Calculated properties

## ordered Mg0.5Zn0.5O [Cm], Ni replacing Zn (site 1 of 4), 12.5% Ni
r2SCAN meta-GGA results
lattice constant a: 21.26 angstrom
b lattice parameter: 3.258 angstrom
cell length c: 5.648 angstrom
average distance from the dopant site to its 4 nearest neighbors: 1.978 angstrom
relative change in mean atomic volume: -0.156 %

## PdAs2 [I4/mmm]
PBE+D3(BJ) results
lattice constant a: 2.989 angstrom
cell length c: 11.41 angstrom

## Na3PN2O6 [Imm2]
r2SCAN meta-GGA results
lattice constant a: 5.559 angstrom
b lattice parameter: 10.35 angstrom
cell length c: 5.760 angstrom
crystallographic density D_x: 2.244 g/cm³
average distance from each atom to its closest neighbor: 1.605 angstrom
shortest nearest-neighbor distance: 1.267 angstrom

## zinc-blende GaN [F-43m], Hg replacing Ga, 1 in 16
GGA-PBE results
lattice constant a: 4.588 angstrom
average distance from the dopant site to its 4 nearest neighbors: 2.239 angstrom
relative change in mean atomic volume: 2.623 %

## AuPt [P-6m2]
r2SCAN meta-GGA results
lattice constant a: 2.803 angstrom
cell length c: 4.829 angstrom
crystallographic density D_x: 19.81 g/cm³
average distance from each atom to its closest neighbor: 2.803 angstrom
shortest nearest-neighbor distance: 2.803 angstrom

## Sn3S2Se4 [P3m1], Bi replacing Se (site 3 of 4), 25% Bi
PBE+D3(BJ) results
lattice constant a: 3.763 angstrom
cell length c: 18.46 angstrom
average distance from the dopant site to its 3 nearest neighbors: 3.034 angstrom
relative change in mean atomic volume: 2.924 %

## B1 InN
GGA-PBEsol results
lattice constant a: 4.647 angstrom

## PtTe [R-3m]
r2SCAN+rVV10 results
lattice constant a: 3.969 angstrom
cell length c: 20.25 angstrom
measured: a = 3.953, c = 19.794 Å (single crystal, 200 K, single-crystal X-ray diffraction)

## Nb2HfCN2 [Immm]
GGA-PBEsol results
lattice constant a: 3.145 angstrom
b lattice parameter: 4.465 angstrom
cell length c: 9.407 angstrom
crystallographic density D_x: 10.16 g/cm³
average distance from each atom to its closest neighbor: 2.197 angstrom
shortest nearest-neighbor distance: 2.174 angstrom

## ordered Sc0.25Al0.75N [P3m1], Pb replacing Al (site 1 of 3), 1 in 12
GGA-PBEsol results
lattice constant a: 3.237 angstrom
cell length c: 10.41 angstrom
average distance from the dopant site to its 4 nearest neighbors: 2.253 angstrom
relative change in mean atomic volume: 4.014 %

## Ga2Zn3Ag3 [Amm2], Al replacing Zn (site 1 of 2), 1 in 12
GGA-PBEsol results
lattice constant a: 4.803 angstrom
b lattice parameter: 5.591 angstrom
cell length c: 9.352 angstrom
average distance from the dopant site to its 12 nearest neighbors: 2.823 angstrom
relative change in mean atomic volume: 0.751 %

## Co2FeB [Pnma], Mn replacing Fe, 12.5% Mn
GGA-PBEsol results
lattice constant a: 5.221 angstrom
b lattice parameter: 6.476 angstrom
cell length c: 4.348 angstrom
average distance from the dopant site to its 2 nearest neighbors: 2.118 angstrom
relative change in mean atomic volume: 0.330 %

## fluorite-type CoSi2, Ge replacing Si, 1 in 16
GGA-PBE results
lattice constant a: 5.377 angstrom
average distance from the dopant site to its 4 nearest neighbors: 2.359 angstrom
relative change in mean atomic volume: 0.990 %

## NiRuSi4 [P4/mmm], Ir replacing Ru, 1 in 4
GGA-PBE results
lattice constant a: 3.918 angstrom
cell length c: 5.606 angstrom
average distance from the dopant site to its 8 nearest neighbors: 2.473 angstrom
relative change in mean atomic volume: 0.489 %

## rock-salt InAs [Fm-3m]
GGA-PBE results
lattice constant a: 5.752 angstrom
crystallographic density D_x: 6.621 g/cm³
average distance from each atom to its closest neighbor: 2.876 angstrom
shortest nearest-neighbor distance: 2.876 angstrom
measured: InAs (phase not stated): density 5.67 g/cm³ (single crystal, 4 K)

## w-BN [P63mc], S replacing N, 1 in 18
GGA-PBEsol results
lattice constant a: 2.574 angstrom
cell length c: 4.274 angstrom
average distance from the dopant site to its 4 nearest neighbors: 1.801 angstrom
relative change in mean atomic volume: 4.182 %

## ZnRu2Si [P4/mmm], Fe replacing Ru, 6.25% Fe
GGA-PBEsol results
lattice constant a: 2.904 angstrom
cell length c: 6.019 angstrom
average distance from the dopant site to its 13 nearest neighbors: 2.658 angstrom
relative change in mean atomic volume: -0.251 %

## BeZrSi [P63/mmc], In replacing Si, 1 in 8
GGA-PBEsol results
lattice constant a: 3.772 angstrom
cell length c: 7.132 angstrom
average distance from the dopant site to its 3 nearest neighbors: 2.275 angstrom
relative change in mean atomic volume: 2.782 %

## Cd3S2Se [Cm]
GGA-PBEsol results
lattice constant a: 15.45 angstrom
b lattice parameter: 4.188 angstrom
cell length c: 9.959 angstrom
conventional-cell β: 105.3 °

## VTiO3 [R3c], Pb replacing vanadium, 25% Pb
r2SCAN meta-GGA results
remark: not the ground state
lattice constant a: 5.223 angstrom
cell length c: 13.97 angstrom
average distance from the dopant site to its 6 nearest neighbors: 2.503 angstrom
relative change in mean atomic volume: 5.875 %

## HfTi2N3 [P2/m], S substituting for N (site 4 of 4), 1 in 12
GGA-PBE results
lattice constant a: 5.408 angstrom
b lattice parameter: 3.147 angstrom
cell length c: 7.669 angstrom
average distance from the dopant site to its 6 nearest neighbors: 2.385 angstrom
relative change in mean atomic volume: 4.590 %

## YSe [I4/mmm], under -2% of biaxial strain in the (001) plane
GGA-PBEsol results
lattice constant a: 3.939 angstrom
cell length c: 5.708 angstrom

## alpha-NiS [P63/mmc]
GGA-PBEsol results
lattice constant a: 3.406 angstrom
cell length c: 5.075 angstrom
crystallographic density D_x: 5.912 g/cm³
average distance from each atom to its closest neighbor: 2.340 angstrom
shortest nearest-neighbor distance: 2.340 angstrom
measured: a = 3.443, c = 5.362 Å (β, NiAs type, quenched from 600 °C, X-ray powder diffraction), density 5.5 g/cm³ (NiAs type)

## AlGa3In2Sb6 [P3m1]
r2SCAN meta-GGA results
lattice constant a: 4.441 angstrom
cell length c: 21.80 angstrom